First-principles data

Q: What does GGA-PBEsol give for Ni2ZnGe in Fm-3m?
A: The ρ_calc is 9.05 g/cm^3, the ΔE vs. competing phases is 43 meV atom⁻¹ and the total density of states (TDOS) at EF is 0.47 per eV per atom.

Q: What does r²SCAN+U+rVV10 give for VTcOF5·4H2O in No. 4?
A: The cell volume per atom is 8.8 Å3/atom.

Q: What does r²SCAN give for NaCl-type YTe?
A: The ρ_calc is 6.14 g/cm^3, the ΔE vs. competing phases is 36 meV atom⁻¹ and the total density of states (TDOS) at EF is 0.56 per eV per atom.

Task: estimate the r²SCAN result for LiAg2Cl3 in No. 36.
Answer: ρ_calc 3.75 g/cm^3, ΔE vs. competing phases 30 meV atom⁻¹ and atomization energy per atom 2.96 eV per atom

Q: What does the RPA on formation and cohesion (on r²SCAN's orbitals) give for Ca5Te4S in Immm?
A: The E_coh (RPA) is 3.90 eV per atom and the energy of formation from the elements within the RPA is -1.96 eV per atom.

Q: What does r²SCAN give for LiCdCl3 in No. 11?
A: The bulk modulus B is 17 GPa.

When Bi2O3 (P-421c) is measured, the bulk modulus is 38 GPa (powder, synchrotron X-ray diffraction in a diamond anvil cell).
Q: What does r²SCAN give for β-Bi2O3?
A: The bulk modulus B is 35 GPa.

Q: What does r²SCAN give for the (110) surface plane of montebrasite (LiAl(PO4)(OH))?
A: The ionization potential (IP) is 6.00 eV.

Q: What does r²SCAN give for the (001) Li4TiS4 surface in No. 121?
A: The ionization potential (IP) is 7.07 eV.

Q: What does the RPA on formation and cohesion (on r²SCAN's orbitals) give for Sc5Ru4Pb in No. 123?
A: The E_coh (RPA) is 5.41 eV per atom and the energy of formation from the elements within the RPA is -0.51 eV per atom.

Q: What does r²SCAN give for LaNiO2(O2) in P21/c?
A: The net spin moment is 0.00 μB/atom.

Task: estimate the TASK result for Ga2SiS in No. 122.
Answer: computed TASK band gap indirectness (E_dir − Eg) 0.22 eV

Task: estimate the r²SCAN result for V5GaC2 in Immm.
Answer: modulus of rigidity (G) 114 GPa and tensile modulus 294 GPa

Task: estimate the r²SCAN+U+rVV10 result for the (10-2) MnNbOF5·4H2O surface in No. 4.
Answer: specific surface energy 0.44 J/m²

Q: What does r²SCAN+U give for Fe2ZrO5 in Cmcm?
A: The ΔEf is -2.43 eV per atom.

Task: estimate the r²SCAN+DMFT at 600 K with a fixed double counting, paramagnetic result for Lu2FeAl3 in No. 166.
Answer: paramagnetic DMFT band gap 0.0 eV, instantaneous local moment from dynamical mean-field theory 1.96 μB and DMFT persistent local moment 0.95 μB

Task: estimate the HSE result for Bi2ZnO5 in Pbca.
Answer: computed Eg (direct) 1.40 eV

Task: estimate the r²SCAN result for Ba3CrO6 in No. 148.
Answer: net spin moment 0.00 μB/atom

Q: What does r²SCAN give for Li4ZnN2 in No. 71?
A: The ρ_calc is 2.21 g/cm^3, the ΔE vs. competing phases is 43 meV atom⁻¹ and the atomization energy per atom is 2.92 eV per atom.

Task: estimate the r²SCAN result for Hf2O in No. 58.
Answer: computed bandgap energy 0.00 eV

Task: estimate the HSE result for NiVO4 in No. 63.
Answer: ΔEf -1.75 eV per atom

Task: estimate the r²SCAN result for the (100) surface of rock-salt ZrN in Fm-3m.
Answer: specific surface energy 1.59 J/m²

Task: estimate the r²SCAN result for the (110) Si2BP surface in No. 122.
Answer: specific surface energy 1.90 J/m²

Task: estimate the r²SCAN+rVV10 result for the (0001) surface of SbSe in P-3m1.
Answer: specific surface energy 0.16 J/m²

Q: What does r²SCAN give for the (2-1-16) ScCr(BO3)2 surface in No. 148?
A: The specific surface energy is 1.34 J/m².

Task: estimate the a search for hops corrected in HSE06 (with a learned potential, which alone relaxed some or all structures) result for ordered Mg0.5Zn0.5Se in No. 122 (ion: Zn, by: vacancy, directions: 1) (remark: here with no correction for the supercell's size).
Answer: Zn vacancy migration barrier along the lowest-energy path (HSE06) 1.28 eV

Q: What does r²SCAN+DMFT at 600 K with a fixed double counting give for MnCoAl2 in P4/mmm?
A: The magnetic-ion PDOS normalized to the total DOS at the poorer DMFT gap edge (0 when the gap is absent or determined by a wide band) is 0.00 %.

Task: estimate the r²SCAN result for Sr2Rh4PtB4 in Fmmm.
Answer: bulk modulus B 168 GPa

Q: What does r²SCAN+rVV10 give for LiNb6Cl19 in No. 51?
A: The computed bandgap energy is 0.95 eV.

Q: What does HSE give for Li2InAlSe4 in No. 82?
A: The computed Eg (direct) is 3.19 eV and the computed Eg (with SOC) is 3.07 eV.

In experiments on MgAl2O4 (Fd-3m), the linear thermal expansion coefficient is 7.6 10⁻⁶/K (spinel), the Grüneisen parameter is 1.41 and the linear thermal expansion coefficient is 7.6 10⁻⁶/K (cubic, 298 K).
Task: estimate the a learned potential, quasi-harmonic to first order, on a structure that the potential relaxed and DFT didn't result for MgAl2O4 spinel in Fd-3m.
Answer: direction-averaged linear CTE at 300 K (MLIP) 5.3 ppm/K, MLIP-predicted mean CLTE, 300 K to 1000 K 7.4 ppm/K, thermodynamic Grüneisen parameter at 300 K computed with a machine-learned interatomic potential 1.12, (∂P/∂T)_V at 300 K from a machine-learned interatomic potential 3.21 MPa/K, linear thermal expansion coefficient along the a axis at 300 K from a machine-learning potential 5.3 ppm/K and linear thermal expansion coefficient along the b axis at 300 K from a machine-learned potential 5.3 ppm/K

Q: What does r²SCAN+U give for the (100) Mn5O8 surface in No. 12?
A: The specific surface energy is 0.87 J/m².